When L12 YPt3 [Pm-3m] is calculated with optB88-vdW, the V/N is 18 Å^3/atom. As measured, YPt3 (Pm-3m) has a volume of 16.84 Å³/atom (diffraction).

When LaLiSi [P63/mmc] is calculated with PET-OMAD-S (machine-learned potential), the V/N is 22 Å^3/atom.